Computed values

With PBEsol, we obtain for Co2MoRu2Ta [Imm2] a density of electronic states g(E) within roughly 0.2 eV on either side of the Fermi level of 1.498 states/eV per atom and a spin polarisation of the electronic states near the Fermi level of -1.47 %. With SevenNet-0 (machine-learned potential), we obtain for Pt8GeSi7 [Pm] (+2.4% biaxial strain in the (001) plane) an energy difference ΔE with respect to the unstrained lattice of 6.589 meV per atom and a mean biaxial stress (tension positive) of 2.753 GPa. Calculations on alpha-trisilicon tetranitride with HSE06@PBE yield a calculated band gap E_g of 6.10 eV. Measurements on it find an optical gap of 5.6 eV (powder, diffuse reflectance edge). Calculations on SrAl2ZrO6 [R32] (at 16 GPa) with PBE yield a m_e* of 1.40 mₑ. With PBEsol, we obtain for a sheet of BiGe2SbS5 (+1.5% biaxial strain in its plane) (remark: doubtful) a valence band maximum below the vacuum level of 5.63 eV. Calculations on orthorhombic zinc silicon nitride [Pna2_1] with GLLB-SC yield a calculated direct band gap of 5.454 eV. Calculations on titanium(III) nitride (on the lattice of HfN) with PBEsol (remark: without LO-TO splitting) yield a highest optical phonon frequency at Γ of 312 cm⁻¹. With r2SCAN+rVV10, we obtain for TaSbO5 [Cmmm] a volume of 18.3 A^3/atom. With HSE06@PBE, we obtain for Al4F3N3 [C2] (-2% biaxial strain in the (001) plane) a calculated direct band gap of 4.631 eV. Calculations on AgSi3 [P-6m2] with rSCAN yield a calculated band gap E_g of 0.00 eV. With PBE, we obtain for AgAuCo2In8 [P422] (remark: doubtful: it includes the strain energy of another functional's geometry) a formation energy from the elements of 0.08 eV atom⁻¹. Calculations on Bi2FeO6Sc [R3] with SevenNet-l3i5 (machine-learned potential) yield a VRH shear modulus G of 45.70 GPa, a Hill-averaged Young's modulus of 119.5 GPa, an elastic stiffness coefficient c11 of 200.8 GPa, an elastic stiffness coefficient c12 of 109.1 GPa, an elastic stiffness coefficient c13 of 56.32 GPa and an elastic stiffness coefficient c33 of 131.3 GPa. Calculations on zirconium(IV) oxide [P4_2/nmc] with PBE yield a calculated band gap E_g of 4.05 eV. Experiment gives it a band gap of 5.8 eV (tetragonal). With PBE, we obtain for WAl3 [I4/mmm] a density of electronic states g(E) within roughly 0.2 eV on either side of the Fermi level of 0.653 states/eV per atom and a mean magnitude of the group velocity on the Fermi surface of 3.990 10⁵ m/s. Calculations on Fe3RuSi4 [R3] (-1% biaxial strain in the (0001) plane) with PBEsol yield a unit-cell parameter a of 6.274 Å, a unit cell dimension c of 7.837 Å, a mass density of 7.104 g/cm³, an average nearest-neighbor distance ⟨d_NN⟩ of 2.272 Å, a distance from silicon to the closest atom in its first coordination shell of 2.258 Å and a first-shell Si bond distance (max.) of 2.857 Å. Calculations on NaSn2 [I4/mmm] with PW91 yield a density of electronic states g(E) within roughly 0.2 eV on either side of the Fermi level of 0.472 states/eV per atom.